r²SCAN predicts that PbS2Sc (R-3m, rhombohedral) has a bulk modulus B0 of 58 GPa.
r²SCAN predicts that As2MnO6 (P63/mcm, hexagonal) has a bulk modulus B0 of 154 GPa.
r2SCAN+rVV10 predicts that Na6Mg3Si4Se12 (P2) has a bulk modulus B0 of 37 GPa.
r²SCAN predicts that Y2HfS5 (Pnma) has a bulk modulus B0 of 92 GPa.
r²SCAN predicts that As14In19Te7 (P31m, trigonal) has a bulk modulus B0 of 37 GPa.
r²SCAN predicts that AgClIr2P2 (P4/nmm, tetragonal) has a bulk modulus B0 of 57 GPa.
r²SCAN predicts that B2BeFe4Ge (I4/mcm, tetragonal) has a bulk modulus B0 of 196 GPa.
r²SCAN gives N5Th4 (R-3m, rhombohedral) a bulk modulus B0 of 161 GPa.
r²SCAN gives C54 TiSi2 (Fddd) a bulk modulus B0 of 149 GPa. In the lab, it shows a bulk modulus of 148.9 GPa (single crystal, Hill average of Nakamura's measured elastic constants).
r2SCAN+U gives Sc7W3O20 (P21212) a bulk modulus B0 of 183 GPa.
r²SCAN gives GaGeSi2W2 (Aem2, orthorhombic) a bulk modulus B0 of 206 GPa.
r²SCAN predicts that Hf9N12Sc (C2/m, monoclinic) has a bulk modulus B0 of 227 GPa.
r2SCAN+rVV10 predicts that As2KPa (R-3m, rhombohedral) has a bulk modulus B0 of 45 GPa.
r2SCAN+rVV10 predicts that BiNaRaTe3 (Cmcm, orthorhombic) has a bulk modulus B0 of 33 GPa.
r2SCAN+rVV10 gives Ba2KS5Sb (I4/mcm, tetragonal) a bulk modulus B0 of 32 GPa.
r²SCAN predicts that SrNb3O6 (P-6) has a bulk modulus B0 of 107 GPa.